Compound	Space group	System	measured	Functional	Remark	Result
SiTe$_{2}$O$_{8}$ (20-1)	P2	-	-	r2SCAN	may be polar	surface energy per unit area 1.6 J m⁻²
monoclinic UAg2K2S4	No. 12	-	-	r2SCAN	the magnetic order is undecided	net spin moment 0.2 μB per atom
CoSc6N4	I4/mmm	-	-	r2SCAN	-	theoretical density 4.39 g/cm³; E$_{compound}$ − E$_{competing}$ phases 0 meV atom⁻¹; atomisation energy per atom 6.02 eV per atom; density of states at the Fermi level 0.19 per eV per atom
HfVO3	R-3	-	-	r²SCAN+U	-	net spin moment 0.0 μB per atom
La$_{2}$Bi	I4/mmm	-	-	r²SCAN+rVV10	the magnetic order is undecided	maximum local moment m$_{max}$ 0.25 Bohr magnetons; saturation magnetization 0.11 T; absolute DOS spin polarization at E$_{F}$ 16 %; energy gain of the FM state over the most stable alternative spin configuration 4 meV per magnetic atom
GaO	Imm2	-	-	r2SCAN	-	lattice thermal conductivity along the a axis at 300 K from the Boltzmann transport equation with r2SCAN 43.22 W/mK; lattice thermal conductivity along the b axis at 300 K (BTE, r2SCAN) 22.82 W/mK; c-axis lattice thermal conductivity at 300 K from the Boltzmann transport equation with r2SCAN 32.14 W/mK; Λ$_{50}$ at 300 K (phonon BTE, r2SCAN) 75.7 nm; r2SCAN-BTE orientationally averaged lattice thermal conductivity at 300 K in the isotopically pure limit 33.33 W/mK; relative weight of four-phonon processes in the scattering of heat-conducting phonons at 300 K (r2SCAN Boltzmann transport) 9.3 %
Ba$_{3}$N$_{2}$	R-3c	-	-	r²SCAN+rVV10	-	bulk modulus B$_{0}$ 45 GPa
Mn$_{2}$BiTe	I4/mmm	-	-	r2SCAN	-	V/N 31 Å^3/atom
spinel Ni$_{2}$GeO$_{4}$	-	-	ordered moment = 2.2 μB (spinel, for Ni, neutron diffraction)	r2SCAN	-	maximum local moment m$_{max}$ 1.65 Bohr magnetons; saturation magnetization 0.00 T; energy gain of the FM state over the most stable alternative spin configuration -5 meV per magnetic atom
La$_{2}$CuSbSe$_{5}$	Ima2	-	-	r²SCAN+rVV10	-	V/N 24 Å^3/atom
Mg$_{2}$FeGaAl$_{2}$O$_{8}$	Imm2	-	-	r²SCAN+U	-	maximum local moment m$_{max}$ 3.81 Bohr magnetons; saturation magnetization 0.00 T; energy gain of the FM state over the most stable alternative spin configuration -15 meV per magnetic atom
Rh3Ir5Sb8Se6S2	P1	-	-	r²SCAN with the gap of HSE06, with independent particles	-	extinction coefficient κ of the film at a wavelength of 365 nm 2.33; n (film, λ = 365 nm) 4.08
MnCo$_{6}$Ni	Fm-3m	-	-	r2SCAN	-	theoretical density 8.63 g/cm³; E$_{compound}$ − E$_{competing}$ phases 87 meV atom⁻¹; atomisation energy per atom 4.50 eV per atom; density of states at the Fermi level 0.48 per eV per atom
Li$_{3}$Ti$_{4}$NbO$_{12}$	R3	-	-	HSE06	-	calculated bandgap 4.4 eV
ZnAl$_{2}$SiN$_{4}$	I-42m	-	-	r2SCAN	-	theoretical density 4.09 g/cm³; E$_{compound}$ − E$_{competing}$ phases 8 meV atom⁻¹; atomisation energy per atom 5.35 eV per atom
Tl$_{3}$VO$_{4}$	P6$_{3}$	-	-	r2SCAN	-	pressure dependence of the mean index of refraction d⟨n⟩/dP 176.04 10⁻³ per GPa; max. stress optical coefficient (SOC) 43.16 per TPa; maximum Brillouin figure of merit n⁷p²/(ρv) 1710.2 10⁻⁹ m² s/kg
cubic EuTiO$_{3}$	-	-	Young's modulus = 280 GPa (from the resonant ultrasound elastic moduli of Li et al.)	r2SCAN	-	modulus of rigidity (G) 114 GPa; elastic modulus (E) 286 GPa
GaTeBr	Cmc2$_{1}$	-	GaTeBr (phase not stated): density = 4.83 g/cm³	HSE06+D3	-	calculated direct band gap 3.07 eV; theoretical density 5.17 g/cm³
Be2SiAs2Te	I-4m2	-	-	r²SCAN+rVV10	-	V/N 20 Å^3/atom
LiCu$_{2}$VS$_{4}$	P-42m	temperature: 300	-	r2SCAN	-	c-axis lattice thermal conductivity at 300 K from the Boltzmann transport equation with r2SCAN 3.88 W/mK
NbSI$_{2}$	C2	-	-	r²SCAN+D4	-	V/N 32 Å^3/atom
Au4SiO8	P-4m2	-	-	r²SCANh	-	ΔH$_{f}$ -0.6 eV per atom
Ti$_{4}$Fe$_{5}$Sb$_{4}$	P-43m	-	-	r2SCAN	-	modulus of rigidity (G) 62 GPa; elastic modulus (E) 159 GPa
Re$_{3}$CoOs	Cmcm	-	-	r2SCAN	-	V/N 14 Å^3/atom
In3S4	Fd-3m	-	-	r2SCAN	-	theoretical density 4.65 g/cm³; E$_{compound}$ − E$_{competing}$ phases 73 meV atom⁻¹; atomisation energy per atom 3.38 eV per atom; density of states at the Fermi level 0.32 per eV per atom
Ca$_{3}$Mg$_{6}$Sn$_{2}$Si$_{3}$ (11-23)	P6$_{3}$/m	-	-	r2SCAN	-	surface energy per unit area 0.8 J m⁻²
LiNbO2	P63/mmc	gap: G0W0, wavelength: 1550, thickness: 500	-	G₀W₀@r²SCAN	-	calculated G0W0 band gap to which the spectrum is shifted 2.44 eV
Ni$_{4}$Be$_{2}$Si	I4/mmm	-	-	r2SCAN	-	net spin moment 0.0 μB per atom
Sr$_{2}$GaGeO$_{6}$	Fm-3m	-	-	r²SCAN+rVV10	-	unscreened plasma frequency along a 2.16 eV; ω$_{p}$ (E ∥ b) 2.16 eV; ħω_p,c 2.16 eV; maximum directional plasma frequency ω$_{p}$,max 2.16 eV
Na$_{2}$AuSb	Cmcm	-	volume = 25.62 Å³/atom (diffraction)	r²SCAN+rVV10	-	V/N 25 Å^3/atom
BaSrGaNbO$_{6}$ (211)	F-43m	-	-	r2SCAN	-	surface energy per unit area 1.3 J m⁻²
Ca$_{6}$FeN$_{5}$	C2	-	-	r2SCAN	-	modulus of rigidity (G) 35 GPa; elastic modulus (E) 90 GPa